Simulation summary

Ga8P5As3 (P3m1)
functional: HSE12
theoretical largest Eg near the Fermi energy: 1.988 eV
theoretical HOMO-LUMO gap: 1.988 eV

PtZrHfS6 (P3m1), neutral S-site vacancy (V(S)) (site 6 of 6), supercell size: 36 atoms
functional: HSE06+D3(BJ)
remark: doubtful: the moment doesn't fit the electron count, so bands are partly filled on this k-mesh
theoretical largest Eg near the Fermi energy: 0.333 eV
theoretical HOMO-LUMO gap: 0.000 eV
net spin magnetic moment per cell: 1.5 Bohr magnetons
largest single-site spin moment (m_max): 0.169 Bohr magnetons

MgTiF6 (magnesium hexafluorotitanate) (P-31c), In at the Ti position (In(Ti)), 1 out of 6
functional: HSE
theoretical largest Eg near the Fermi energy: 6.141 eV
theoretical HOMO-LUMO gap: 0.000 eV
net spin magnetic moment per cell: 1 Bohr magnetons
largest single-site spin moment (m_max): 0.139 Bohr magnetons

CuBO2 (I-42d), Al at the B position (Al(B)), 1 out of 10
functional: HSE
theoretical largest Eg near the Fermi energy: 2.615 eV
theoretical HOMO-LUMO gap: 2.615 eV

GaIn5P5As (P3m1), Sb at the P position (Sb(P)) (site 4 of 5), 1 out of 20
functional: HSE
theoretical largest Eg near the Fermi energy: 0.760 eV
theoretical HOMO-LUMO gap: 0.760 eV

MoSSe (P3m1), I substituting for Se (site 3 of 3), 1 in 12
functional: HSE06+D3(BJ)
theoretical largest Eg near the Fermi energy: 0.740 eV
theoretical HOMO-LUMO gap: 0.000 eV
experimental value: MoSSe (Janus 1H monolayer, P3m1): optical gap = 1.75 eV (monolayer, 77 K, photoluminescence)

Ga5InP3As3 (P3m1), neutral Li interstitial defect (Li(i)), supercell size: 36 atoms
functional: r2SCAN+D3(BJ)
theoretical largest Eg near the Fermi energy: 0.833 eV
theoretical HOMO-LUMO gap: 0.000 eV

Ga7As4Sb3 (Cm)
functional: HSE
theoretical largest Eg near the Fermi energy: 0.655 eV
theoretical HOMO-LUMO gap: 0.655 eV

Zn4SSe2Te (I-4)
functional: HSE12
theoretical largest Eg near the Fermi energy: 2.671 eV
theoretical HOMO-LUMO gap: 2.671 eV

LaPtSbO6 (P312)
functional: PBE0
theoretical largest Eg near the Fermi energy: 4.935 eV
theoretical HOMO-LUMO gap: 4.935 eV

Mg2HfTiN4 (P2/m)
functional: vdW-DF-C09
theoretical largest Eg near the Fermi energy: 0.571 eV
theoretical HOMO-LUMO gap: 0.571 eV

BiGaO3 (R-3)
functional: r²SCAN
theoretical largest Eg near the Fermi energy: 3.570 eV
theoretical HOMO-LUMO gap: 3.570 eV